DFT results

crystal & space group & case & observed & functional & remark & result \\
\hline
SnO & Pbcm & - & SnO (P4/nmm): band gap 0.7 eV & HSE06@PBE & - & calculated VBM–CBM gap 2.41 eV \\
MoSTe & - & atomically thin sheet & - & HSE06 hybrid DFT & doubtful & electron affinity χ 3.29 eV \\
TaNbN & Cm & substitutional tin impurity at the niobium site (Sn$_\text{Nb}$) (site 2 of 2), x_Sn = 11.1% & - & DFT (PBEsol) & - & density of states within about 0.4 eV of the Fermi energy 0.388 states/eV per atom \\
Cd$_5$ZnO$_6$ & P-3m1 & neutral zinc-on-cadmium antisite (Zn$_\text{Cd}$) (site 2 of 3), cell size N$_{atoms}$ = 36 & - & PBE+D3(BJ) & - & calculated energy gap between occupied and unoccupied states 0.000 eV \\
GeSi$_2$ & P1 & substitutional boron impurity at the silicon site (B$_\text{Si}$) (site 2 of 8), on 1 of 16 sublattice sites & - & DFT (PBEsol) & - & calculated energy gap between occupied and unoccupied states 0.000 eV \\
wurtzite MgS & P63mc & - & - & PET-MAD-S 1.6 (machine-learned potential) & - & Voigt–Reuss–Hill shear modulus 19.71 GPa; isotropic Young's modulus in the Voigt–Reuss–Hill (VRH) scheme 53.09 GPa; c$_{11}$ 87.36 GPa; c$_{12}$ 47.64 GPa; c$_{13}$ 41.30 GPa; c$_{33}$ 84.98 GPa \\
orthorhombic Ca$_2$Sn(001) & - & t$_{film}$ = 4.8 Å & bulk Ca2Sn (Pnma): band gap 0.9 eV (298 K) & rev-vdW-DF2 & - & calculated VBM–CBM gap 0.00 eV \\
TaNbC2 & P-6m2 & - & - & DFT (PBE) & - & lattice parameter along the a axis 3.054 angstrom; cell parameter along the c axis 5.759 angstrom \\
In7P2As5 & R3m & neutral As-on-P antisite (site 2 of 2), 42-atom cell, from the pure elements & - & r2SCAN meta-GGA & - & formation energy -0.07 eV \\
zinc-blende AlP & F-43m & substitutional selenium impurity at the phosphorus site (Se$_\text{P}$), on 1 of 16 sublattice sites & - & DFT (PBE) & - & lattice parameter along the a axis 5.513 angstrom; average distance from the dopant site to its 4 nearest neighbors 2.558 angstrom; change in average atomic volume 0.389 % \\
ordered Ga$_{0.75}$Al$_{0.25}$As(010) & Cm & t$_{film}$ = 4.1 Å & - & DFT (PBE) & - & surface energy per unit area 0.47 J/m^2 \\
purple gold (AuAl$_2$) & - & - & volume 18.00 Å³/atom (diffraction) & SevenNet-l3i5 (machine-learned potential) & - & V/N 18.6 Å³ per atom \\
K3TaO8 & I-42m & Hf substituting for Ta, 1 in 4 & - & r2SCAN meta-GGA & - & net spin magnetization integrated over the cell 1 Bohr magnetons; largest on-site spin moment 0.097 Bohr magnetons \\
PtVSe2Te2 & Cm, monoclinic & freestanding sheet, 2L & - & PBE+D3(BJ) & - & avg. NN distance r$_{NN}$ 2.518 angstrom; vertical distance between the top and bottom atoms 9.289 angstrom; mean interlayer spacing ⟨d⟩ 5.893 angstrom \\
PtPdSi$_2$(010) & Pmc2$_1$ & t$_{film}$ = 12.1 Å & - & DFT (PBE) & - & surface energy per unit area 1.87 J/m^2 \\
ordered HgTe$_{0.5}$Se$_{0.5}$ & P-4m2 & - & - & Stillinger-Weber (force field) & - & bulk elastic modulus 46 GPa \\